[r²SCAN+D3(BJ)] SiC(100) (C2/m), 14.9 Å slab: valence band maximum below the vacuum level = 4.23 eV [expt.: SiC (phase not stated): ionisation energy 6.46 eV (p-type; sum of electron affinity and band gap)]
[PW91] GaSb(110), 6.6 Å slab: valence band maximum below the vacuum level = 4.51 eV [expt.: ionisation energy 4.79 eV (single crystal, (110) face, 1x1 surface)]
[PBEsol] NiTiSi (F-43m): cell volume per atom = 14.0 A^3/atom [expt.: NiTiSi (Pnma): volume 13.19 Å³/atom (diffraction)]
[r²SCAN+D3(BJ)-ATM] TaZr3C4 (Pm-3m): formation enthalpy = -1.01 eV per atom
[PBE] MnP-type NiSi(110) (Pnma), 8.4 Å slab: workfunction = 4.60 eV [expt.: NiSi (Pnma): work function 4.84 eV]
[r2SCAN] ordered Ga0.4Al0.6P0.2Sb0.8 (Cm), neutral Sb vacancy (next to 1 Al and 3 Ga), supercell size: 30 atoms: mean radial displacement of the defect's first coordination shell (positive outward) = -0.493 Å, maximum change in position of a host atom = 0.855 Å
[LDA] AlFe, slab cut parallel to the (110) plane, ca. 8 Å thick, outermost aluminum exchanged for titanium: density of states within about 0.2 eV of the Fermi energy = 1.112 states/eV per atom, electron spin polarization in an energy window around E_F = -28.31 %, maximum local spin moment = 1.325 μB
[PBEsol] brookite TiO2(010) (Pbca), 9.2 Å slab: surface energy γ = 1.00 J m-2 [expt.: TiO2 (brookite, Pbca): mean surface energy 1 J/m² (calorimetry)]